Calculated properties

B2 MnNi (Pm-3m) by DFT-r2SCAN => volume per atom 12.4 Å³/atom [experimental value: volume 13.23 Å³/atom (diffraction)]
BaSrHfTiO6 (P4/nmm) by SevenNet-0 (machine-learned potential) => elastic modulus C44 93.29 GPa
Ga2AlN3 (Cm), -4.5% biaxial strain in the (100) plane, other dimensions held by DFT-PBE => mean nearest-neighbor separation 1.872 Å, shortest bond length from N to its first coordination sphere 1.849 Å, largest N–ligand distance in the first coordination shell 1.931 Å
MgZnIn4O8 (F-43m) by DFT-PBE (remark: without LO-TO splitting) => highest Γ-point phonon frequency 560 1/cm
Heusler MnRu2Si (Fm-3m), -1.5% biaxial strain parallel to (001) by RPBE => N(E) within ~0.2 eV of EF 0.554 states/eV per atom, average vF 3.023 10⁵ m/s, spin polarization ratio near the Fermi energy 95.52 %, maximum atom-resolved spin moment 2.791 μB
WMoSe2Te2 (P-6m2), under biaxial strain of +1.5% in the (0001) plane, other dimensions fixed by rSCAN (remark: doubtful: the gap is so narrow that the bands may be inverted) => direction-averaged hole mass mh (harmonic mean) 0.598 m₀
GaVS4 (Cmcm), +0.8% biaxial strain in the (001) plane by DFT-PBE => computed Eg (direct) 0.637 eV
AgNiPCl (R3m) by DFT-PBEsol => E_f -0.19 eV atom⁻¹
rhombohedral barium titanate (R3m), pressure: 6 GPa by DFT-PBE => volume per atom 12.8 Å³/atom [experimental value: BaTiO3 (R3m) at ambient pressure: volume 12.83 Å³/atom (diffraction)]
CdMnSSe (Cm) by WC (remark: doubtful: it includes the strain energy of another functional's geometry) => E_f -0.46 eV atom⁻¹
InGaSSe (P-6m2) by HSE06@PBE => computed Eg 1.34 eV
HfTiMo2S8 (C2/m) by PET-MAD-S 1.6 (machine-learned potential) => lowest q = 0 optical phonon frequency ν_opt (minus sign if imaginary) -119.4 1/cm
Sc3Ga2AlN6 (Cm), +1.6% biaxial strain parallel to (100) by DFT-r2SCAN => computed Eg (direct) 2.674 eV
Sr4V3O10 (C2/m) by DFT-r2SCAN => maximum atom-resolved spin moment 1.060 μB
PdMg3 (Pm-3m) by LAK => bulk modulus B0 62 GPa
Pb2GeSi (R3m) by DFT-r2SCAN (remark: doubtful: it includes the strain energy of another functional's geometry) => E_f 0.36 eV atom⁻¹
ZrO2 (Fm-3m), on the lattice of CeO2 by DFT-PBEsol => computed Eg 2.78 eV [experimental value: unstrained ZrO2 (phase not stated): band gap 5.7 eV (approximate)]
In2Ga2SSe3 (P3m1) by PBE+D3(BJ) => computed Eg (direct) 0.598 eV
In4Ga2P3As3 (Cm) by DFT-PBE => E_f -0.27 eV atom⁻¹
Lu2GaScS6 (P-6m2) by DFT-PBEsol (remark: doubtful: it includes the strain energy of another functional's geometry) => E_f -1.55 eV atom⁻¹
MgO (magnesium oxide) (P42/mnm) by DFT-PBE => conduction-band effective mass 0.36 m₀
AgHF2 (silver bifluoride) (R-3m) by SevenNet-0 (machine-learned potential) => E_f -1.30 eV atom⁻¹
HfMoSe5 (I4mm), pressure: 2 GPa by PET-OMat-S (machine-learned potential) => volume per atom 38.6 Å³/atom
GaI3O9 (P63) by DFT-PBE => unit-cell parameter a 9.216 Å, cell length c 5.469 Å, mass density 4.908 g/cm³, mean nearest-neighbor separation 1.850 Å, shortest bond length from Ga to its first coordination sphere 2.006 Å, largest Ga–ligand distance in the first coordination shell 2.016 Å [experimental value: a = 9.092, c = 5.286 Å (290 K, X-ray structure refinement)]